DFT results

| Formula | Space group | System | Theory | Remark | Result | expt. |
|---|---|---|---|---|---|---|
| ScSn₃Si₄ | #221 | ε_biax = -1.5% in the (001) plane | GFN1-xTB (tight binding) | - | volume 17.3 Å3/atom | - |
| Mg₃ZnO₄ | #65 | - | HSEsol | - | theoretical minimum direct energy gap 5.225 eV | - |
| KCuCl3 | Pm-3m | on the lattice of KCdCl3 | optB88-vdW | - | DOS near E_F (about ±0.2 eV) 0.533 states/eV per atom; maximum spin magnetic moment on a single atom 0.000 Bohr magnetons | - |
| Cd₄Se₃Te | #156 | - | LDA | - | volume 29.0 Å3/atom | - |
| H₁₂CuSnN₂O₆ | #2 | - | PBEsol+D3 | - | magnetization M 0.05 μ_B/atom | - |
| ZrSSe | #156 | - | HSE06@PBE | - | theoretical electronic band gap 1.28 eV | ZrSSe (alloy, P-3m1): band gap = 1.32 eV (optical absorption) |
| CuGaBr4 | C2/m | - | LDA | without LO-TO splitting | maximum zone-center phonon frequency (no LO-TO splitting) 236 cm-1 | - |
| SrCdAsI | #25 | - | SevenNet-l3i5+D3(BJ) (machine-learned potential) | doubtful: it relaxed to a cell whose proportions differ from the given one's by over 8% | volume 39.7 Å3/atom | - |
| anatase titanium dioxide | - | - | vdW-DF-cx | - | formation energy -3.31 eV per atom | formation enthalpy = -224.6 kcal/mol (anatase, 298 K) |
| marcasite-type ruthenium diantimonide | - | ε_biax = +1.2% in the (001) plane | PBE | - | lattice parameter along the a axis 6.090 Å; b-axis length 6.824 Å; unit cell dimension c 3.205 Å; crystal density 8.592 g cm⁻³; mean NN distance 2.679 Å; minimum first-shell distance around Ru 2.679 Å | RuSb2 (Pnnm): a = 5.951, b = 6.674, c = 3.179 Å (X-ray diffraction, on the paper's own axes); unstrained RuSb2 (loellingite, Pnnm): density = 9.063 g/cm³ (298 K) |
| KLiNb₂O₆ | #155 | - | PBEsol | - | electron effective mass m* 0.49 m_e | - |
| rock-salt GaN | Fm-3m | - | MS2 | - | theoretical minimum direct energy gap 2.977 eV | GaN (P63mc): band gap = 3.3 eV (0 K, direct) |
| VGe3 | Pm-3n | - | PBEsol | - | magnetization M 0.40 μ_B/atom | - |
| TiSnSe₄ | #164 | ε_biax = +0.5% in the (0001) plane | PBE+rVV10L | - | DOS near E_F (about ±0.2 eV) 0.219 states/eV per atom | - |
| In4Ga2PAs5 | P3m1 | at 1.5 GPa | PBEsol | - | volume 25.3 Å3/atom | - |
| GaAlPSb | #156 | - | WC | - | formation energy -0.20 eV per atom | - |